trigonal ZrHfBr3Cl3 (P31m) by PBE+D3(BJ) → atomic volume 29 A^3/atom
monoclinic TaHfS2Se2 (Pm) by PBE+D3(BJ) → unit cell dimension a 5.930 Å, lattice constant b 3.501 Å, length of lattice vector c 6.089 Å, mass per unit volume 7.638 g/cc, ⟨dNN⟩ 2.526 Å, β angle of the conventional unit cell 90.14 deg
rock-salt CaSe (Fm-3m), under 0.5 GPa pressure by DFT (LDA) → conduction-band effective mass 0.36 m_e
cubic RuHfSrBaO6 (F-43m) by MACE-MPA-0 (machine-learned potential) → E_f -2.7 eV/atom
tetragonal MoFeBa2O6 (P4/mmm), P4/mmm atomic arrangement with 33% mixed pairs by DFT-PBEsol → N(E) within ~0.4 eV of EF 0.311 states/eV per atom, spin polarization P close to the Fermi level -23.23 %, maximum site-projected spin moment 3.331 μB, ΔE relative to the Fm-3m configuration 36.41 meV atom⁻¹; vs expt.: MoFeBa2O6 (Fm-3m): ordered moment = 4.1 μB (for Fe, 10 K, neutron powder diffraction)
ε-GaTe by DFT-PBE → calculated Eg (direct) 0.453 eV; vs expt.: GaTe (P63/mmc): smallest direct gap = 1.45 eV (film, optical transmission)
orthorhombic Ti2CaBaO6 (Pmm2) by HSEsol → calculated Eg (direct) 4.270 eV
CsCdF2I (Pmmm), +0.5% biaxial strain in the (001) plane by PET-OMat-S (machine-learned potential) → strain energy 0.257 meV atom⁻¹, mean in-plane stress σ∥ (positive = tensile) 0.290 GPa